First-principles data

monoclinic Ta₅S₈ (C2/m), pressure: 6 GPa by rev-vdW-DF2 → volume 17 Å^3/atom
orthorhombic CO₂ (Pbcn), pressure: 4 GPa by rVV10 → volume 12 Å^3/atom; vs experiment: CO2 (Pa-3) at ambient pressure: volume 14.82 Å³/atom (150 K, diffraction)
rhombohedral LaInS₂ (R-3m) by OFR2 → volume 27 Å^3/atom
ScCo2C (P6222), at 7.5 GPa by DFT-r2SCAN → volume 11 Å^3/atom
tetragonal Ag₃AuY₂ (P4mm) by vdW-DF-cx → volume 20 Å^3/atom
trigonal Bi₄TiZr₃ (P3m1) by rSCAN → volume 26 Å^3/atom
LaCuOTe (P4/nmm) by r²SCAN+D4 → volume 20 Å^3/atom
tetragonal GaIr₂Fe₄Ge (P-4m2) by DFT-HSE06 → volume 13 Å^3/atom